Compound; Symmetry; System; Theory; Remark; Result; experiment
4H-metallic silver; -; -; DFT-LDA; -; "density of states within about 0.2 eV of the Fermi energy 0.280 states/eV per atom; mean carrier speed at the Fermi energy 13.53 10⁵ m/s"; -
Hf2Ag; I4/mmm; (001) facet, 11.8 Å film; DFT (PBEsol); -; "avg. NN distance r_NN 2.949 angstrom; film thickness measured between the outermost atomic centers 9.652 angstrom; separation of the closest pair of atoms 2.945 angstrom"; -
VSeTe; P-3m1; 2D sheet, 3 layers; DFT-LDA; doubtful; "density of states within about 0.2 eV of the Fermi energy 0.404 states/eV per atom; spin polarization near the Fermi level -20.82 %"; -
Heusler Ni2MnSn; Fm-3m; -; MACE-MPA-0 (machine-learned potential); -; mean atomic volume 14 A^3/atom; volume = 13.85 Å³/atom (diffraction)
Th2Al; -; (101) film, about 11 Å thick, with Sc for the outermost Th; DFT (PBEsol); -; work function Φ 3.5 eV; -
MgCuO2; I41/amd; -; DFT (PBE); -; ΔE_f -1.6 eV/atom; -
In2Ga3AlP6; C2; -; PET-MAD-S 1.6+D3(BJ) (machine-learned potential); -; mean atomic volume 22 A^3/atom; -
NaCuAs; P63/mmc; (11-20) facet, 6.1 Å film; DFT (PBE); -; work function Φ 4.2 eV; -
Hg5Se2Te3; C2; (100) surface, 20.5 Å film; PET-OMat-S+D3(BJ) (machine-learned potential); -; surface energy per unit area 0.4 J/m²; -
Ga3Al3As3Bi2Sb; Cm; (010) facet, 6.4 Å film; DFT (PBE); -; conduction band minimum below the vacuum level 4.6 eV; -
Ni2GeSi; Pmn21; (010) facet, 10.7 Å film; DFT (PBE); -; "avg. NN distance r_NN 2.331 angstrom; film thickness measured between the outermost atomic centers 9.863 angstrom; separation of the closest pair of atoms 2.269 angstrom"; -
GaAs (gallium monoarsenide); -; neutral antisite arsenic on the gallium sublattice (As_Ga), 32-atom cell, As-rich; DFT-LDA; -; formation energy E_f 1.5 eV; -
Zr4Co7Si6; Im-3m; -; DFT (PBEsol); -; density of states within about 0.4 eV of the Fermi energy 0.533 states/eV per atom; -
CuAl4; -; (001) film, about 12 Å thick ({311} on the underlying cubic axes), with In for the outermost Al; PBE+D3(BJ); -; density of states within about 0.2 eV of the Fermi energy 0.447 states/eV per atom; -
NbMoN2; Pmm2; Sb substituting for Mo, 25% Sb; r²SCAN+rVV10; -; density of states within about 0.4 eV of the Fermi energy 0.366 states/eV per atom; -
Cd6Se2STe3; P31m; -; PET-OMat-S (machine-learned potential); -; ΔE_f -0.5 eV/atom; -
MgCuAl4O8; F-43m; -; DFT (PBEsol); -; unit cell dimension a 8.097 angstrom; -
Sn2Ge2S4TeSe3; -; 2D sheet; PET-OMat-S (machine-learned potential); -; ΔE_f -0.2 eV/atom; -
vanadium aluminium carbide MAX phase; P63/mmc; (10-10) facet, 10.1 Å film; DFT (PBE); -; density of states within about 0.2 eV of the Fermi energy 0.813 states/eV per atom; -
CuNi2I6; C2/m; sheet, 1 layer; PBE+D3(BJ); not the ground state; cleaving energy 0.3 J/m²; -
B1 lithium chloride; -; (001) facet, 12.8 Å film; HSE06@PBE; -; calculated direct band gap 7.143 eV; bulk LiCl (rock salt, Fm-3m): band gap = 9.4 eV (mostly low-temperature values)
orthorhombic tridymite (SiO2); C2221; (110) surface, 13.1 Å film; HSE06@PBE; -; valence band maximum below the vacuum level 8.3 eV; SiO2 (amorphous): ionisation energy = 9.4 eV
NaBiTe2; R-3m; (11-20) facet, 9.0 Å film; AM05; doubtful: it includes the strain energy of another functional's geometry; surface energy per unit area 0.3 J/m²; -
PtPdS4; P2/m; antimony substitutional on platinum (Sb_Pt), 1 in 4; rev-vdW-DF2; -; "unit cell dimension a 4.893 angstrom; cell parameter along the b axis 3.595 angstrom; c-axis lattice parameter 6.234 angstrom; average of the 6 shortest interatomic distances from the doping site 2.556 angstrom; per-atom volume change ΔV/V_0 4.088 %"; -